| Crystal | Space group | Method | Remark | Result | observed |
|---|---|---|---|---|---|
| SnCaSiS4 | #11 | HSE06 | - | electronic dielectric constant 6.16; optical refractive index 2.48; Δn 0.277; below-bandgap Fresnel reflectance 0.181; high-frequency polarizability α∞ 24.2 Å³ per formula unit | - |
| Y2CaS4 | #62 | r2SCAN | - | electronic dielectric constant 5.54; ε_ionic 9.18; optical refractive index 2.35; Δn 0.101; below-bandgap Fresnel reflectance 0.163; high-frequency polarizability α∞ 23.9 Å³ per formula unit | - |
| BiSc3B4O12 | #155 | r2SCAN | has imaginary modes | electronic dielectric constant 3.83; optical refractive index 1.96; Δn 0.090; below-bandgap Fresnel reflectance 0.105; high-frequency polarizability α∞ 25.5 Å³ per formula unit; highest LO frequency of the IR-active modes 1401 cm-1 | - |
| CoMgO2 | #11 | HSE06 | - | electronic dielectric constant 3.83; optical refractive index 1.96; Δn 0.045; below-bandgap Fresnel reflectance 0.105; high-frequency polarizability α∞ 4.40 Å³ per formula unit | - |
| KH2PO2 | #15 | r2SCAN | - | electronic dielectric constant 2.31; ε_ionic 2.13; optical refractive index 1.52; Δn 0.022; below-bandgap Fresnel reflectance 0.043; high-frequency polarizability α∞ 6.13 Å³ per formula unit | - |
| santarosaite (CuB2O4) | - | HSE06 | - | electronic dielectric constant 3.15; optical refractive index 1.77; Δn 0.023; below-bandgap Fresnel reflectance 0.078; high-frequency polarizability α∞ 6.16 Å³ per formula unit | refractive index = 1.75 (at 589 nm), size of the birefringence = 0.0031 (at 800 nm, 293 K, static birefringence at the 1.55 eV probe energy) |
| BiAgBa2 | #225 | HSE06 | - | electronic dielectric constant 25.5; optical refractive index 5.05; Δn 0.000; below-bandgap Fresnel reflectance 0.448; high-frequency polarizability α∞ 30.9 Å³ per formula unit | - |
| NaAs | P212121 | r2SCAN | - | electronic dielectric constant 8.39; ε_ionic 5.48; optical refractive index 2.90; Δn 0.550; below-bandgap Fresnel reflectance 0.237; high-frequency polarizability α∞ 8.19 Å³ per formula unit | - |
| TaSrAsO6 | #149 | HSE06 | - | electronic dielectric constant 3.44; optical refractive index 1.85; Δn 0.246; below-bandgap Fresnel reflectance 0.090; high-frequency polarizability α∞ 13.0 Å³ per formula unit | - |
| Ca(AsF6)F | P-1 | HSE06 | - | electronic dielectric constant 2.05; optical refractive index 1.43; Δn 0.015; below-bandgap Fresnel reflectance 0.032; high-frequency polarizability α∞ 7.00 Å³ per formula unit | - |
| LiKSi2O5 | #4 | r2SCAN | - | electronic dielectric constant 2.40; ε_ionic 4.16; optical refractive index 1.55; Δn 0.013; below-bandgap Fresnel reflectance 0.046; high-frequency polarizability α∞ 8.92 Å³ per formula unit | LiKSi2O5 (phase not stated): refractive index = 1.536 (at 589 nm, least principal value) |
| Zn2TeSe | #156 | HSE06 | - | electronic dielectric constant 6.65; optical refractive index 2.58; Δn 0.030; below-bandgap Fresnel reflectance 0.195; high-frequency polarizability α∞ 15.8 Å³ per formula unit | - |
| rhombohedral Ca3SiO5 | R3m | HSE06 | - | electronic dielectric constant 2.90; optical refractive index 1.70; Δn 0.004; below-bandgap Fresnel reflectance 0.067; high-frequency polarizability α∞ 11.5 Å³ per formula unit | refractive index = 1.722 (hexagonal, at 589 nm, in the basal plane), size of the birefringence = 0.006 (hatrurite, at 589 nm, approximate value, natural mineral) |
| AgIn3Te4 | P-4m2 | r2SCAN and r2SCAN+rVV10 | has imaginary modes | electronic dielectric constant 9.87; optical refractive index 3.14; Δn 0.525; below-bandgap Fresnel reflectance 0.267; high-frequency polarizability α∞ 53.2 Å³ per formula unit; highest LO frequency of the IR-active modes 186 cm-1 | - |
| Y3Si5ON9 | #57 | HSE06 | - | electronic dielectric constant 4.49; optical refractive index 2.12; Δn 0.026; below-bandgap Fresnel reflectance 0.129; high-frequency polarizability α∞ 27.5 Å³ per formula unit | - |
| NbVO4 | P21/c | HSE06 | - | electronic dielectric constant 5.94; optical refractive index 2.44; Δn 0.069; below-bandgap Fresnel reflectance 0.175; high-frequency polarizability α∞ 9.65 Å³ per formula unit | - |
| VGaF4 | #15 | r2SCAN+U and HSE06 | - | electronic dielectric constant 3.19; ε_ionic 17.4; optical refractive index 1.79; Δn 0.052; below-bandgap Fresnel reflectance 0.080; high-frequency polarizability α∞ 8.35 Å³ per formula unit | - |
| Ti2CaO5 | #55 | HSE06 | - | electronic dielectric constant 4.42; optical refractive index 2.10; Δn 0.219; below-bandgap Fresnel reflectance 0.126; high-frequency polarizability α∞ 12.0 Å³ per formula unit | - |
| GdKS2 | #166 | HSE06 | - | electronic dielectric constant 4.40; optical refractive index 2.10; Δn 0.247; below-bandgap Fresnel reflectance 0.125; high-frequency polarizability α∞ 13.2 Å³ per formula unit | - |
| Ca3As2P | #189 | HSE06 | - | electronic dielectric constant 8.03; optical refractive index 2.83; Δn 0.972; below-bandgap Fresnel reflectance 0.229; high-frequency polarizability α∞ 25.4 Å³ per formula unit | - |
| Ag3(SeO4)F | P-43m | r2SCAN | - | electronic dielectric constant 3.99; ε_ionic 5.22; optical refractive index 2.00; Δn 0.000; below-bandgap Fresnel reflectance 0.111; high-frequency polarizability α∞ 15.8 Å³ per formula unit | - |
| MoV2CrO6 | #146 | r2SCAN+U and HSE06 | - | electronic dielectric constant 6.43; ε_ionic 7.56; optical refractive index 2.54; Δn 0.169; below-bandgap Fresnel reflectance 0.189; high-frequency polarizability α∞ 16.1 Å³ per formula unit | - |
| Cu2SiSe2S | #36 | r2SCAN | - | electronic dielectric constant 9.00; ε_ionic 1.99; optical refractive index 3.00; Δn 0.201; below-bandgap Fresnel reflectance 0.250; high-frequency polarizability α∞ 20.3 Å³ per formula unit | - |
| BaAg2S2 | I41/amd | r2SCAN and r2SCAN+rVV10 | - | electronic dielectric constant 5.51; ε_ionic 6.70; optical refractive index 2.35; Δn 0.031; below-bandgap Fresnel reflectance 0.162; high-frequency polarizability α∞ 18.7 Å³ per formula unit | - |
| Cr3ScMg2S8 | #166 | HSE06 | - | electronic dielectric constant 6.24; optical refractive index 2.50; Δn 0.090; below-bandgap Fresnel reflectance 0.183; high-frequency polarizability α∞ 41.5 Å³ per formula unit | - |
| WMgYNaO6 | #4 | HSE06 | - | electronic dielectric constant 3.76; optical refractive index 1.94; Δn 0.055; below-bandgap Fresnel reflectance 0.102; high-frequency polarizability α∞ 13.0 Å³ per formula unit | - |
| AuKO2 | #47 | HSE06 | - | electronic dielectric constant 4.00; optical refractive index 2.00; Δn 0.749; below-bandgap Fresnel reflectance 0.111; high-frequency polarizability α∞ 7.58 Å³ per formula unit | - |
| Pb2K2Ge2O7 | #147 | HSE06 | - | electronic dielectric constant 3.34; optical refractive index 1.83; Δn 0.164; below-bandgap Fresnel reflectance 0.086; high-frequency polarizability α∞ 24.0 Å³ per formula unit | - |
| MoLu2O6 | #121 | HSE06 | - | electronic dielectric constant 3.76; optical refractive index 1.94; Δn 0.023; below-bandgap Fresnel reflectance 0.102; high-frequency polarizability α∞ 13.9 Å³ per formula unit | - |
| Bi3O2F5 | Pnma | HSE06 | - | electronic dielectric constant 3.79; optical refractive index 1.95; Δn 0.066; below-bandgap Fresnel reflectance 0.103; high-frequency polarizability α∞ 16.9 Å³ per formula unit | - |
| CaB3O4(OH)3 | P21/c | r2SCAN | - | electronic dielectric constant 2.62; ε_ionic 3.45; optical refractive index 1.62; Δn 0.052; below-bandgap Fresnel reflectance 0.056; high-frequency polarizability α∞ 10.1 Å³ per formula unit | - |
| cotunnite-type ThS2 | - | HSE06 | - | electronic dielectric constant 7.90; optical refractive index 2.81; Δn 0.009; below-bandgap Fresnel reflectance 0.226; high-frequency polarizability α∞ 11.3 Å³ per formula unit | - |